Relaxed structures from a DFT study of interstitial Mn in TiO2 (P42/mnm)

They can include metastable forms and reference structures, such as a clean host or a free molecule. Learned potentials proposed many of the starting structures, and made any amorphous part.

A periodic cell (MnO52Ti26, charge +1), relaxed in HSE06 with forces of up to 0.12 eV/Å left:
79
Lattice="9.1927 0 -2.9531 0 4.5963 -8.8593 4.5963 9.1927 0" pbc="T T T"
O 10.168 12.902 -10.387
O 8.238 5.469 -10.291
Ti 6.881 6.96 -10.35
O 10.109 8.358 -10.315
O 8.29 10.067 -10.347
Ti 11.524 11.415 -10.323
Ti 4.861 4.509 -8.867
Mn 2.341 4.715 -8.86
O 6.013 6.027 -8.855
O 1.171 6.219 -8.862
O 3.226 7.77 -8.86
O 7.807 7.8 -8.864
Ti 4.591 9.178 -8.862
Ti 9.201 9.192 -8.874
O 5.981 10.632 -8.861
O 7.944 12.265 -8.861
O 12.452 12.354 -8.879
Ti 9.236 4.625 -8.828
O 10.599 6.03 -8.847
O 10.609 10.626 -8.846
O 1.045 3.849 -7.491
O 3.624 5.393 -7.464
O 8.316 5.492 -7.408
Ti 2.307 6.864 -7.41
Ti 6.94 6.907 -7.376
O 5.52 8.319 -7.385
O 10.115 8.322 -7.38
O 3.709 10.059 -7.38
O 8.293 10.065 -7.369
O 12.929 10.075 -7.361
Ti 6.892 11.452 -7.37
Ti 11.594 11.464 -7.38
O 5.579 3.722 -7.342
O 3.217 3.183 -5.91
O 7.815 3.185 -5.895
Ti 4.596 4.595 -5.897
Ti 9.201 4.59 -5.881
O 5.985 6.024 -5.928
O 10.598 6.029 -5.916
O 3.228 7.785 -5.9
O 7.809 7.774 -5.906
Ti 4.635 9.14 -5.909
Ti 9.209 9.221 -5.925
O 6 10.62 -5.915
O 10.6 10.61 -5.915
O 10.109 3.765 -4.454
Ti 11.457 6.881 -4.463
O 12.833 10.055 -4.472
Ti 2.315 2.323 -4.426
Ti 6.838 2.325 -4.436
O 0.915 3.717 -4.438
O 5.491 3.719 -4.445
O 3.71 5.491 -4.441
O 8.29 5.484 -4.435
Ti 2.323 6.945 -4.441
Ti 6.92 6.87 -4.435
O 5.516 8.306 -4.421
O 10.094 8.307 -4.42
O 8.303 10.079 -4.427
O 1.401 1.426 -2.962
O 3.215 3.189 -2.966
O 7.804 3.171 -2.961
O 10.601 5.999 -2.955
O 7.809 7.77 -2.959
O 12.401 7.754 -2.961
Ti 4.655 9.199 -2.951
Ti 9.177 9.176 -2.986
Ti 8.941 0.045 -2.946
O 5.967 1.433 -2.941
Ti 4.538 4.612 -2.947
Ti 9.237 4.577 -2.948
O 5.99 6.02 -2.948
O 3.244 7.769 -2.931
Ti 2.31 2.269 -1.454
O 5.504 3.728 -1.481
O 3.692 5.471 -1.475
Ti 6.905 6.833 -1.494
O 3.623 0.797 -1.4
O 5.644 8.447 -1.371

A periodic cell (MnO52Ti26, charge +1, net moment 2 μB), relaxed in HSE06 with forces of up to 0.16 eV/Å left:
79
Lattice="9.1927 0 -2.9531 0 4.5963 -8.8593 4.5963 9.1927 0" pbc="T T T"
Ti 6.889 7.002 -10.388
O 10.171 12.88 -10.392
O 8.243 5.478 -10.285
O 10.072 8.373 -10.323
O 8.279 10.087 -10.335
Ti 11.526 11.386 -10.3
Ti 4.993 4.545 -8.87
Mn 2.324 4.661 -8.86
O 6.049 6.026 -8.858
O 1.219 6.112 -8.861
O 3.24 7.783 -8.857
O 7.805 7.822 -8.866
Ti 4.56 9.15 -8.869
O 5.989 10.593 -8.864
O 7.878 12.296 -8.864
O 12.434 12.354 -8.877
Ti 9.296 4.66 -8.842
O 10.606 6.025 -8.826
Ti 9.206 9.169 -8.849
O 10.616 10.609 -8.84
O 1.003 3.802 -7.49
O 3.704 5.387 -7.481
O 8.32 5.507 -7.417
Ti 6.963 6.932 -7.359
Ti 2.301 6.964 -7.362
O 5.517 8.311 -7.382
O 10.104 8.316 -7.373
O 3.708 10.051 -7.38
O 8.298 10.075 -7.361
Ti 6.873 11.344 -7.35
Ti 11.644 11.469 -7.397
O 5.591 3.703 -7.342
O 12.942 10.087 -7.35
Ti 4.554 4.6 -5.953
O 3.206 3.184 -5.928
O 7.814 3.193 -5.898
Ti 9.15 4.584 -5.899
O 5.999 6.03 -5.937
O 10.601 6.019 -5.906
O 7.806 7.789 -5.902
Ti 4.619 9.107 -5.892
Ti 9.267 9.238 -5.886
O 5.998 10.606 -5.911
O 10.599 10.601 -5.912
O 3.243 7.827 -5.821
O 5.501 3.723 -4.458
O 10.072 3.784 -4.453
O 3.723 5.507 -4.463
Ti 6.915 6.881 -4.469
Ti 11.44 6.886 -4.469
O 12.831 10.062 -4.475
Ti 2.329 2.34 -4.438
Ti 6.784 2.335 -4.434
O 0.898 3.711 -4.44
O 8.276 5.502 -4.437
Ti 2.342 6.941 -4.391
O 5.521 8.307 -4.404
O 10.089 8.301 -4.414
O 8.309 10.085 -4.421
O 1.415 1.424 -2.976
O 3.229 3.234 -3.048
O 7.799 3.185 -2.964
Ti 4.531 4.621 -2.978
Ti 9.241 4.607 -2.965
O 5.983 6.01 -2.966
O 12.383 7.745 -2.954
O 7.796 7.773 -2.952
O 5.989 1.435 -2.942
O 10.598 5.987 -2.949
O 3.231 7.767 -2.919
Ti 4.703 9.23 -2.927
Ti 9.101 9.16 -2.942
Ti 13.449 9.236 -2.946
Ti 2.303 2.375 -1.491
O 5.501 3.72 -1.491
O 3.691 5.462 -1.48
Ti 6.884 6.737 -1.519
O 3.695 0.784 -1.379
O 5.592 8.398 -1.38

A periodic cell (MnO52Ti26, charge +3, net moment 2 μB), relaxed in HSE06 with forces of up to 0.15 eV/Å left:
79
Lattice="9.1927 0 -2.9531 0 4.5963 -8.8593 4.5963 9.1927 0" pbc="T T T"
Ti 6.887 6.978 -10.389
O 10.126 12.917 -10.367
O 8.264 5.469 -10.292
O 10.104 8.328 -10.322
O 8.285 10.057 -10.336
Ti 11.505 11.41 -10.269
Mn 2.301 4.597 -8.851
Ti 4.899 4.598 -8.864
O 6.01 6.034 -8.85
O 10.605 6.04 -8.853
O 1.316 6.147 -8.853
O 3.217 7.801 -8.851
O 7.809 7.803 -8.857
Ti 4.596 9.192 -8.854
O 5.98 10.585 -8.854
O 7.881 12.239 -8.852
O 12.419 12.352 -8.867
Ti 9.311 4.689 -8.842
Ti 9.21 9.131 -8.823
O 10.602 10.605 -8.834
O 1.062 3.829 -7.52
O 3.54 5.367 -7.519
O 8.328 5.492 -7.412
Ti 6.926 6.944 -7.366
O 5.515 8.319 -7.374
O 10.108 8.308 -7.367
O 8.293 10.043 -7.359
O 3.701 10.067 -7.369
Ti 6.919 11.325 -7.356
Ti 11.588 11.503 -7.398
O 5.542 3.728 -7.345
Ti 2.293 7.044 -7.332
O 12.928 10.078 -7.34
O 3.202 3.159 -5.909
O 7.802 3.194 -5.898
Ti 4.536 4.537 -5.9
Ti 9.11 4.561 -5.935
O 5.968 6.025 -5.934
O 10.601 6.021 -5.907
O 3.232 7.793 -5.896
O 7.788 7.769 -5.892
Ti 4.62 9.153 -5.897
Ti 9.278 9.228 -5.863
O 5.985 10.603 -5.891
O 10.587 10.595 -5.903
O 5.462 3.711 -4.46
Ti 6.863 6.884 -4.506
O 12.849 10.061 -4.454
Ti 2.302 2.301 -4.426
Ti 6.8 2.285 -4.401
O 0.909 3.717 -4.437
O 10.096 3.747 -4.44
O 3.696 5.483 -4.441
O 8.28 5.482 -4.432
Ti 11.463 6.85 -4.435
O 5.501 8.308 -4.405
O 10.062 8.298 -4.387
O 8.288 10.073 -4.409
Ti 2.334 6.905 -4.34
O 3.211 3.187 -2.955
O 7.786 3.184 -2.965
Ti 9.182 4.663 -2.975
O 5.965 5.997 -2.951
Ti 9.077 9.103 -2.955
O 1.4 1.438 -2.936
O 5.971 1.439 -2.932
Ti 4.578 4.636 -2.948
O 10.581 5.987 -2.942
O 3.228 7.765 -2.911
O 7.785 7.75 -2.946
O 12.38 7.756 -2.947
Ti 13.492 9.191 -2.935
Ti 4.664 9.257 -2.946
Ti 2.275 2.465 -1.492
O 5.496 3.723 -1.477
O 3.683 5.471 -1.472
Ti 6.902 6.747 -1.514
O 3.539 0.768 -1.325
O 5.659 8.423 -1.326

A periodic cell (MnO52Ti26, charge +3, net moment 4 μB), relaxed in HSE06 with forces of up to 0.12 eV/Å left:
79
Lattice="9.1927 0 -2.9531 0 4.5963 -8.8593 4.5963 9.1927 0" pbc="T T T"
Ti 6.894 7 -10.388
O 10.14 12.902 -10.369
O 8.25 5.484 -10.29
O 10.108 8.333 -10.322
O 8.281 10.054 -10.336
Ti 11.496 11.387 -10.27
Mn 2.301 4.597 -8.852
Ti 4.985 4.595 -8.855
Ti 9.342 4.656 -8.895
O 10.616 6.027 -8.877
O 1.328 6.12 -8.856
O 6.041 6.051 -8.851
O 3.21 7.799 -8.851
O 7.82 7.82 -8.86
Ti 4.597 9.193 -8.853
O 5.987 10.587 -8.854
O 12.399 12.347 -8.869
Ti 9.229 9.139 -8.803
O 10.591 10.599 -8.831
O 7.869 12.266 -8.849
O 0.97 3.796 -7.486
O 3.63 5.404 -7.478
O 8.321 5.502 -7.411
Ti 6.969 6.962 -7.367
O 5.517 8.325 -7.375
O 10.108 8.302 -7.366
O 8.29 10.042 -7.355
O 3.699 10.06 -7.365
O 12.928 10.077 -7.35
Ti 11.626 11.475 -7.389
O 5.556 3.723 -7.332
Ti 2.296 7.078 -7.318
Ti 6.929 11.285 -7.347
Ti 9.092 4.58 -5.977
O 3.186 3.166 -5.919
O 7.803 3.196 -5.9
Ti 4.514 4.569 -5.943
O 5.984 6.035 -5.928
O 10.593 6.011 -5.913
O 3.23 7.796 -5.884
O 7.796 7.778 -5.886
Ti 4.629 9.156 -5.882
O 5.99 10.596 -5.881
O 10.587 10.594 -5.9
Ti 9.297 9.21 -5.822
Ti 6.85 6.876 -4.508
O 12.834 10.066 -4.467
Ti 2.302 2.3 -4.424
Ti 6.764 2.315 -4.41
O 0.905 3.713 -4.441
O 5.462 3.712 -4.449
O 10.099 3.748 -4.444
O 3.693 5.488 -4.446
O 8.281 5.488 -4.434
Ti 11.419 6.831 -4.434
O 5.504 8.302 -4.4
O 10.068 8.288 -4.389
O 8.293 10.077 -4.405
Ti 2.348 6.914 -4.337
O 3.207 3.194 -2.965
O 7.798 3.19 -2.968
Ti 4.568 4.633 -2.964
Ti 9.161 4.653 -2.995
O 5.966 5.994 -2.962
O 1.415 1.432 -2.926
O 5.991 1.443 -2.931
O 10.57 5.97 -2.939
O 12.349 7.738 -2.948
O 3.213 7.755 -2.917
O 7.774 7.763 -2.922
Ti 9.047 9.135 -2.902
Ti 4.685 9.225 -2.903
Ti 13.405 9.194 -2.944
Ti 2.265 2.506 -1.5
O 5.498 3.729 -1.481
O 3.68 5.465 -1.471
Ti 6.899 6.713 -1.528
O 3.631 0.801 -1.359
O 5.567 8.386 -1.367

A periodic cell (MnO52Ti26, charge +2, net moment 1 μB), relaxed in HSE06 with forces of up to 0.11 eV/Å left:
79
Lattice="9.1927 0 -2.9531 0 4.5963 -8.8593 4.5963 9.1927 0" pbc="T T T"
Ti 6.869 6.965 -10.359
O 10.148 12.915 -10.372
O 8.242 5.472 -10.286
O 10.107 8.344 -10.314
O 8.283 10.042 -10.345
Ti 11.522 11.422 -10.299
Ti 4.864 4.542 -8.859
Mn 2.3 4.597 -8.853
O 10.593 6.035 -8.852
O 1.248 6.178 -8.851
O 3.221 7.78 -8.851
O 7.802 7.796 -8.856
Ti 4.598 9.193 -8.853
O 5.976 10.607 -8.854
O 7.948 12.209 -8.855
O 12.435 12.352 -8.868
Ti 9.252 4.645 -8.826
O 6.003 6.029 -8.849
Ti 9.194 9.185 -8.846
O 10.596 10.62 -8.838
O 1.036 3.809 -7.492
O 3.564 5.382 -7.488
O 8.312 5.486 -7.405
Ti 6.935 6.921 -7.374
O 5.512 8.318 -7.374
O 10.108 8.315 -7.37
O 8.286 10.038 -7.353
O 3.702 10.062 -7.368
Ti 6.895 11.41 -7.367
Ti 11.579 11.476 -7.378
O 5.559 3.729 -7.336
Ti 11.503 6.925 -7.33
Ti 2.291 6.976 -7.348
O 12.92 10.073 -7.347
O 3.203 3.166 -5.906
O 7.802 3.186 -5.891
Ti 4.555 4.575 -5.895
Ti 9.166 4.574 -5.899
O 5.969 6.023 -5.925
O 10.588 6.026 -5.903
O 3.217 7.786 -5.895
O 7.801 7.763 -5.896
Ti 4.636 9.15 -5.9
Ti 9.223 9.215 -5.9
O 5.992 10.604 -5.896
O 10.587 10.604 -5.907
O 5.469 3.717 -4.451
Ti 6.887 6.865 -4.467
O 12.831 10.061 -4.462
Ti 2.301 2.3 -4.424
Ti 6.81 2.314 -4.421
O 0.91 3.716 -4.432
O 10.103 3.752 -4.447
O 3.692 5.487 -4.437
O 8.282 5.475 -4.429
Ti 11.454 6.869 -4.427
O 5.505 8.303 -4.409
O 10.077 8.304 -4.394
O 8.288 10.074 -4.414
O 7.793 3.17 -2.96
Ti 9.196 4.605 -2.952
O 5.98 6.004 -2.951
Ti 9.137 9.146 -2.972
Ti 4.642 9.217 -2.951
Ti 8.93 0.055 -2.94
O 1.397 1.432 -2.94
O 5.955 1.438 -2.931
O 3.205 3.186 -2.95
Ti 4.561 4.64 -2.945
O 10.588 5.994 -2.944
O 3.228 7.767 -2.921
O 7.797 7.756 -2.947
O 12.386 7.761 -2.95
Ti 2.302 2.38 -1.479
O 5.495 3.729 -1.478
O 3.685 5.472 -1.471
Ti 6.906 6.814 -1.499
O 3.565 0.788 -1.354
O 5.632 8.408 -1.358

A periodic cell (MnO52Ti26, charge +2, net moment 3 μB), relaxed in HSE06:
79
Lattice="9.1927 0 -2.9531 0 4.5963 -8.8593 4.5963 9.1927 0" pbc="T T T"
Ti 6.877 6.97 -10.371
O 10.137 12.905 -10.378
O 8.252 5.481 -10.281
O 10.102 8.328 -10.32
O 8.287 10.059 -10.338
Ti 11.514 11.417 -10.287
Mn 2.3 4.597 -8.852
Ti 4.877 4.556 -8.857
Ti 9.3 4.656 -8.865
O 10.601 6.029 -8.863
O 1.291 6.124 -8.854
O 7.803 7.812 -8.858
Ti 4.598 9.193 -8.853
O 5.986 10.593 -8.857
O 7.906 12.262 -8.851
O 12.413 12.355 -8.863
O 6.025 6.032 -8.848
O 3.211 7.794 -8.848
Ti 9.206 9.164 -8.82
O 10.595 10.608 -8.839
O 0.984 3.761 -7.454
O 3.61 5.425 -7.45
O 8.32 5.495 -7.401
Ti 6.938 6.919 -7.389
O 5.509 8.317 -7.375
O 10.102 8.308 -7.371
O 3.705 10.068 -7.369
O 8.291 10.05 -7.358
O 12.925 10.081 -7.355
Ti 11.601 11.478 -7.393
O 5.554 3.721 -7.329
Ti 11.504 6.897 -7.282
Ti 2.307 7.042 -7.311
Ti 6.889 11.348 -7.349
O 3.194 3.167 -5.912
O 7.8 3.194 -5.897
Ti 4.534 4.569 -5.927
Ti 9.122 4.561 -5.935
O 5.985 6.022 -5.922
O 10.592 6.015 -5.904
O 3.217 7.803 -5.884
O 7.796 7.774 -5.895
Ti 4.623 9.147 -5.885
Ti 9.266 9.229 -5.864
O 5.998 10.586 -5.884
O 10.589 10.596 -5.902
Ti 6.886 6.893 -4.516
O 12.836 10.069 -4.47
Ti 2.3 2.3 -4.424
Ti 6.788 2.312 -4.406
O 0.905 3.706 -4.431
O 5.464 3.709 -4.444
O 10.099 3.74 -4.441
O 3.695 5.495 -4.437
O 8.288 5.482 -4.428
Ti 11.45 6.872 -4.412
O 5.502 8.295 -4.409
O 10.069 8.296 -4.398
O 8.292 10.084 -4.415
O 3.199 3.204 -2.962
O 7.794 3.182 -2.96
Ti 4.574 4.643 -2.96
Ti 9.184 4.627 -2.979
O 5.98 5.986 -2.961
O 12.364 7.758 -2.951
Ti 8.916 0.041 -2.943
O 1.407 1.43 -2.934
O 5.977 1.436 -2.936
O 10.586 5.979 -2.941
O 3.213 7.769 -2.924
O 7.789 7.762 -2.936
Ti 9.09 9.135 -2.933
Ti 4.664 9.222 -2.919
Ti 2.307 2.442 -1.497
O 5.492 3.722 -1.477
O 3.688 5.473 -1.471
Ti 6.89 6.747 -1.535
O 3.616 0.837 -1.392
O 5.587 8.366 -1.395

A periodic cell (MnO52Ti26, charge +7), relaxed in DD-RSH-CAM:
79
Lattice="9.1927 0 -2.9531 0 4.5963 -8.8593 4.5963 9.1927 0" pbc="T T T"
Ti 11.533 11.518 -10.454
Ti 6.793 6.752 -10.419
O 10.115 12.891 -10.393
O 8.33 5.482 -10.323
O 10.122 8.422 -10.317
O 8.308 10.13 -10.335
Ti 9.358 4.462 -9.019
Ti 4.63 4.378 -8.913
O 5.873 6.02 -8.875
O 1.403 6.067 -8.867
Ti 4.551 9.362 -8.917
Ti 9.311 9.538 -8.926
O 5.987 10.653 -8.885
O 10.677 10.695 -8.868
O 7.818 12.328 -8.875
O 12.477 12.446 -8.879
O 10.523 6.119 -8.818
O 3.382 7.666 -8.75
O 8.164 7.693 -8.607
O 0.971 3.724 -7.456
O 5.554 3.66 -7.403
O 3.775 5.42 -7.389
O 8.358 5.575 -7.39
Ti 5.085 6.764 -7.4
Ti 2.077 7.018 -7.391
O 10.146 8.289 -7.402
O 5.533 8.511 -7.407
O 3.68 10.15 -7.402
O 8.357 10.108 -7.38
O 12.924 10.106 -7.387
Ti 6.925 11.427 -7.384
Ti 11.685 11.624 -7.415
Mn 8.838 7.085 -7.305
O 10.36 6.189 -6.166
O 8.085 7.685 -6.084
O 3.403 7.659 -6.043
O 3.232 3.126 -5.919
O 7.9 3.255 -5.921
Ti 4.634 4.335 -5.877
O 5.871 6.028 -5.915
Ti 4.625 9.363 -5.906
O 5.999 10.657 -5.908
O 10.711 10.711 -5.918
Ti 9.396 4.467 -5.799
Ti 9.389 9.551 -5.829
O 8.343 0.929 -4.469
O 8.3 5.469 -4.463
Ti 2.636 6.796 -4.506
Ti 11.503 7.034 -4.464
O 5.545 8.329 -4.479
O 10.106 8.364 -4.498
Ti 2.279 2.313 -4.373
Ti 7.066 2.393 -4.39
O 0.964 3.733 -4.44
O 5.569 3.685 -4.41
O 10.195 3.779 -4.378
O 3.709 5.371 -4.433
Ti 6.749 6.738 -4.37
O 8.332 10.1 -4.439
Ti 9.17 0.126 -3.021
O 6.056 1.423 -2.961
Ti 9.144 4.704 -2.973
O 5.981 5.995 -2.962
O 10.606 6.088 -2.999
O 3.254 7.747 -3.005
O 7.767 7.746 -3.024
O 12.396 7.828 -3.045
Ti 9.088 9.05 -2.997
Ti 4.699 9.197 -3.01
O 1.444 1.421 -2.941
O 3.244 3.137 -2.93
O 7.828 3.195 -2.896
Ti 4.614 4.46 -2.892
O 3.697 0.799 -1.501
O 3.654 5.463 -1.54
Ti 6.816 6.985 -1.456
O 5.521 8.344 -1.492
Ti 2.481 2.187 -1.429
O 5.534 3.73 -1.441

A periodic cell (MnO52Ti26, charge +7), relaxed in DD-RSH-CAM:
79
Lattice="9.1927 0 -2.9531 0 4.5963 -8.8593 4.5963 9.1927 0" pbc="T T T"
Ti 6.797 6.776 -10.38
O 8.297 10.143 -10.352
Ti 11.496 11.503 -10.445
O 10.107 12.898 -10.392
O 8.32 5.468 -10.321
O 10.106 8.423 -10.312
Ti 9.254 4.389 -9.022
Ti 4.622 4.385 -8.918
O 5.862 6.024 -8.86
Ti 4.556 9.385 -8.913
Ti 9.28 9.541 -8.897
O 5.974 10.669 -8.899
O 10.645 10.713 -8.869
O 7.819 12.327 -8.877
O 12.465 12.375 -8.902
O 1.398 6.068 -8.845
O 8.156 7.709 -8.781
O 10.416 6.224 -8.693
O 3.344 7.683 -8.735
O 0.969 3.734 -7.463
O 5.561 3.671 -7.405
O 3.767 5.426 -7.374
O 8.34 5.361 -7.4
Ti 5.081 6.772 -7.384
Mn 9.201 6.967 -7.396
Ti 2.081 7.052 -7.41
O 10.209 8.447 -7.415
O 5.546 8.515 -7.409
O 3.668 10.135 -7.404
O 8.286 10.081 -7.385
O 12.912 10.09 -7.387
Ti 6.903 11.46 -7.401
Ti 11.65 11.568 -7.385
O 10.408 6.187 -6.15
O 3.426 7.647 -6.06
O 8.172 7.698 -6.014
O 3.232 3.135 -5.927
O 7.895 3.191 -5.893
Ti 4.649 4.33 -5.884
O 5.89 6.024 -5.929
Ti 4.644 9.389 -5.913
Ti 9.352 9.504 -5.861
O 5.982 10.689 -5.904
O 10.675 10.711 -5.918
Ti 9.345 4.412 -5.772
O 8.304 5.464 -4.472
Ti 2.739 6.853 -4.478
O 5.551 8.338 -4.493
O 10.099 8.367 -4.496
O 12.933 10.104 -4.466
Ti 2.308 2.33 -4.379
Ti 7.025 2.347 -4.371
O 5.562 3.68 -4.403
O 0.944 3.765 -4.444
O 10.178 3.755 -4.356
O 3.73 5.382 -4.44
Ti 6.792 6.779 -4.415
Ti 11.49 7.018 -4.443
O 8.319 10.118 -4.436
Ti 9.171 0.114 -3.023
Ti 9.111 4.691 -2.964
O 6.002 6.011 -2.994
O 10.598 6.075 -3.009
O 3.293 7.753 -2.974
O 7.775 7.766 -3.03
O 12.387 7.817 -3.037
Ti 9.094 9.087 -3.004
Ti 4.716 9.207 -3.003
O 1.438 1.443 -2.946
O 6.047 1.42 -2.938
O 3.238 3.157 -2.926
O 7.814 3.19 -2.893
Ti 4.633 4.477 -2.892
O 3.686 0.814 -1.493
O 3.663 5.471 -1.54
Ti 6.829 6.974 -1.491
O 5.537 8.357 -1.494
Ti 2.46 2.197 -1.435
O 5.53 3.734 -1.433

A periodic cell (MnO52Ti26, charge +5, net moment 2 μB), relaxed in DD-RSH-CAM with forces of up to 0.10 eV/Å left:
79
Lattice="9.1927 0 -2.9531 0 4.5963 -8.8593 4.5963 9.1927 0" pbc="T T T"
O 10.316 13.056 -10.473
O 8.159 5.484 -10.326
Ti 6.922 7.178 -10.311
O 10.126 8.337 -10.341
O 8.307 10.04 -10.312
Ti 11.561 11.298 -10.306
Mn 2.245 4.559 -8.94
Ti 5.014 4.638 -8.902
O 10.582 6.025 -8.913
O 6.005 6.116 -8.864
O 1.418 6.155 -8.893
O 3.245 7.813 -8.86
O 7.869 12.25 -8.889
O 12.444 12.345 -8.899
Ti 9.169 4.764 -8.844
O 7.851 7.827 -8.838
Ti 9.302 9.14 -8.821
Ti 4.592 9.16 -8.817
O 5.995 10.58 -8.829
O 10.615 10.609 -8.83
O 3.514 5.303 -7.6
O 1.248 3.814 -7.494
O 5.565 3.764 -7.381
O 8.316 5.508 -7.43
Ti 2.262 7.026 -7.365
O 5.537 8.344 -7.361
O 10.169 8.31 -7.354
Ti 11.638 11.485 -7.428
Ti 6.917 7.008 -7.307
O 3.707 10.021 -7.343
O 8.374 10.011 -7.342
O 12.945 10.065 -7.316
Ti 7.024 11.204 -7.341
Ti 4.485 4.537 -5.972
O 5.96 6.053 -5.953
O 3.192 3.149 -5.941
O 7.831 3.219 -5.933
Ti 9.201 4.642 -5.936
O 10.589 6.02 -5.93
O 3.256 7.752 -5.904
O 7.817 7.752 -5.868
O 6.012 10.58 -5.889
O 10.601 10.665 -5.92
Ti 4.653 9.136 -5.8
Ti 9.393 9.26 -5.813
Ti 6.855 2.515 -4.507
O 0.898 3.736 -4.476
O 5.45 3.746 -4.497
O 10.11 3.781 -4.456
O 3.68 5.462 -4.478
O 8.28 5.471 -4.462
Ti 11.499 6.736 -4.456
Ti 6.848 6.856 -4.501
Ti 2.207 2.348 -4.42
Ti 2.381 6.951 -4.391
O 5.51 8.31 -4.351
O 8.315 10.029 -4.418
O 12.733 10.057 -4.435
O 10.261 8.409 -4.306
O 3.222 3.169 -2.985
O 7.793 3.259 -2.983
Ti 4.534 4.632 -2.998
Ti 9.138 4.697 -2.961
O 5.962 5.979 -2.967
O 7.847 7.67 -2.976
Ti 8.94 9.081 -2.96
O 1.384 1.461 -2.925
O 6.052 1.48 -2.945
O 10.567 5.985 -2.946
O 12.443 7.596 -2.948
O 3.259 7.726 -2.915
Ti 11.98 9.341 -2.934
Ti 4.66 9.229 -2.823
Ti 2.245 2.523 -1.491
O 5.503 3.762 -1.489
O 3.676 5.43 -1.486
Ti 6.848 6.698 -1.499
O 5.818 8.385 -1.415
O 3.526 0.68 -1.318

A periodic cell (MnO52Ti26, charge +4, net moment 3 μB), relaxed in DD-RSH-CAM with forces of up to 0.21 eV/Å left:
79
Lattice="9.1927 0 -2.9531 0 4.5963 -8.8593 4.5963 9.1927 0" pbc="T T T"
Ti 6.885 6.998 -10.387
O 10.129 12.916 -10.364
O 8.26 5.47 -10.295
O 10.102 8.331 -10.326
O 8.286 10.055 -10.332
Ti 11.505 11.389 -10.271
Mn 2.301 4.596 -8.852
Ti 4.969 4.604 -8.864
O 1.334 6.109 -8.854
O 6.024 6.052 -8.854
O 10.609 6.051 -8.859
O 3.201 7.808 -8.853
O 7.812 7.807 -8.856
Ti 4.597 9.193 -8.853
O 5.996 10.578 -8.851
O 7.864 12.276 -8.851
O 12.41 12.35 -8.869
Ti 9.296 4.713 -8.827
Ti 9.221 9.132 -8.817
O 10.605 10.598 -8.831
O 1.094 3.866 -7.573
O 3.508 5.333 -7.574
O 8.333 5.495 -7.415
Ti 6.932 6.964 -7.36
O 5.515 8.326 -7.374
O 10.109 8.311 -7.361
O 8.298 10.041 -7.361
O 3.702 10.057 -7.366
Ti 11.585 11.503 -7.391
O 5.55 3.734 -7.347
Ti 2.283 7.072 -7.326
O 12.934 10.076 -7.338
Ti 6.931 11.3 -7.347
O 3.199 3.147 -5.911
O 7.802 3.191 -5.901
Ti 4.549 4.519 -5.878
Ti 9.117 4.563 -5.938
O 5.969 6.031 -5.936
O 10.605 6.02 -5.909
O 3.234 7.786 -5.899
O 7.785 7.771 -5.89
Ti 4.628 9.152 -5.902
Ti 9.273 9.227 -5.861
O 5.989 10.606 -5.896
O 10.588 10.599 -5.899
O 5.457 3.714 -4.461
Ti 6.856 6.883 -4.497
O 12.84 10.055 -4.452
Ti 2.301 2.3 -4.424
Ti 6.804 2.287 -4.408
O 0.906 3.725 -4.446
O 10.091 3.749 -4.438
O 3.699 5.473 -4.444
O 8.28 5.479 -4.438
Ti 11.457 6.827 -4.44
O 5.499 8.317 -4.402
O 10.056 8.295 -4.384
O 8.291 10.065 -4.4
Ti 2.341 6.907 -4.35
O 7.784 3.192 -2.968
Ti 9.17 4.661 -2.981
Ti 9.093 9.078 -2.971
Ti 4.65 9.272 -2.968
O 1.402 1.45 -2.934
O 5.979 1.441 -2.93
O 3.208 3.184 -2.949
Ti 4.569 4.638 -2.943
O 5.963 6.004 -2.947
O 10.577 5.984 -2.942
O 7.781 7.739 -2.94
O 12.366 7.738 -2.944
O 3.227 7.759 -2.909
Ti 13.42 9.185 -2.935
Ti 2.265 2.49 -1.5
O 5.495 3.734 -1.48
O 3.682 5.464 -1.472
Ti 6.913 6.718 -1.52
O 3.506 0.731 -1.274
O 5.689 8.457 -1.271
